First-principles data

LAK run on TiBi in P63/mmc, started as P63/mmc finished: computed band gap = 0.0 eV
HSE06 hybrid DFT run on monoclinic Ba2Cs2STe2 in C2/m, monoclinic, in the unit cell of Cs2Pb2STe2 finished: computed band gap = 2.9 eV
HSE06 hybrid DFT run on monoclinic Pb2AgAs3 in Cc, monoclinic finished: computed band gap = 0.0 eV
MS1 run on rhombohedral CdSn3O4 in R-3m, rhombohedral finished: computed band gap = 0.0 eV
DFT (PBEsol) run on orthorhombic Al4NAs3 in Amm2, orthorhombic, at 2 gigapascals finished: computed band gap = 0.0 eV
r2SCAN meta-GGA run on orthorhombic Sn3Pb3Cd2S8 in Pmm2, orthorhombic finished: computed band gap = 0.0 eV
rVV10 run on orthorhombic Al2B4N3As3 in Amm2, orthorhombic, in the unit cell of Ga2B4N3As3 finished: computed band gap = 0.4 eV
HSE06 hybrid DFT run on orthorhombic AlRu6Ti5 in Immm, orthorhombic finished: computed band gap = 0.0 eV
HSE06+D3 run on HfTiSnS6 in R-3, +0.75% uniaxial strain along [11-20] finished: computed band gap = 1.1 eV
HSE06@PBE run on BiSbSeTe2, two-dimensional structure finished: computed band gap = 1.2 eV
DFT (PBEsol) run on Hf4GaC3 in P63/mmc finished: computed band gap = 0.0 eV
DFT (PBEsol) run on cubic IrGe in P2_13, cubic finished: computed band gap = 0.0 eV [experiment: IrGe (Pnma): band gap = 0 eV (a metal, no gap)]
DFT (PBEsol) run on orthorhombic Ga3NAs2 in Imm2, orthorhombic finished: computed band gap = 0.0 eV
HSE06 hybrid DFT run on tetragonal InPt2Cr in P4/mmm, tetragonal, (001)-plane biaxial strain: -2.4% finished: computed band gap = 0.0 eV
HSE06 hybrid DFT run on tetragonal Ni4ZrHf2Sb4 in I-42m, tetragonal finished: computed band gap = 0.9 eV
DFT (PBEsol) run on tetragonal AlPd3Mn2 in P4mm, tetragonal, ISPIN = 1 finished: computed band gap = 0.0 eV
DFT (PBEsol) run on monoclinic Pd5Ir3 in C2/c, monoclinic finished: computed band gap = 0.0 eV
r2SCAN meta-GGA run on rhombohedral CuFe3Si4 in R3, rhombohedral finished: computed band gap = 0.0 eV
LDA (VWN) run on tetragonal AuNb8 in I4/mmm, tetragonal finished: computed band gap = 0.0 eV
evGW0@PBEsol run on K3Ag3SbAs in R3m, at 1.5 GPa finished: computed band gap = 1.7 eV
r2SCAN meta-GGA run on tetragonal Pd12VTi2 in I4/m, tetragonal finished: computed band gap = 0.0 eV
optB88-vdW run on orthorhombic SiCl2F3I in Cmce, orthorhombic, at 2 gigapascals finished: computed band gap = 2.1 eV
PBE0-1/3 run on orthorhombic Bi2GeO5 in Cmc2_1, orthorhombic finished: computed band gap = 5.1 eV [experiment: Bi2GeO5 (orthorhombic, Cmc21): optical gap = 3.35 eV (powder, nanostructure, from absorption edge near 370 nm, nanosheet microflowers, UV-vis diffuse reflectance)]
evGW0@r2SCAN run on monoclinic Se2Cl in C2/m, monoclinic finished: computed band gap = 1.5 eV
r2SCAN meta-GGA run on HfVSe2Te2 in P3m1, at 1.5 GPa finished: computed band gap = 0.0 eV
DFT (PBEsol) run on trigonal Mn4WV in P-3m1, trigonal, in the unit cell of NbWMn4 finished: computed band gap = 0.0 eV
r2SCAN meta-GGA run on orthorhombic Ni4Co3Fe in Immm, orthorhombic finished: computed band gap = 0.0 eV
PBEsol+DMFT run on trigonal NbTiC in P-3m1, trigonal, P-3m1 ordering, 12% unlike pairs finished: computed band gap = 0.0 eV
HSE06 hybrid DFT run on orthorhombic BiSr2I in Imma, orthorhombic finished: computed band gap = 0.9 eV
HSE06 hybrid DFT run on monoclinic Nb13CuO33 in C2/m, monoclinic, (100)-plane biaxial strain: +1.5% finished: computed band gap = 2.1 eV
HSE06 hybrid DFT run on trigonal Fe3LaSr2O9 in P-3m1, trigonal, (0001)-plane biaxial strain: +0.5% finished: computed band gap = 0.0 eV
HSE12 run on cubic GaCu4Zr in F-43m, cubic finished: computed band gap = 0.0 eV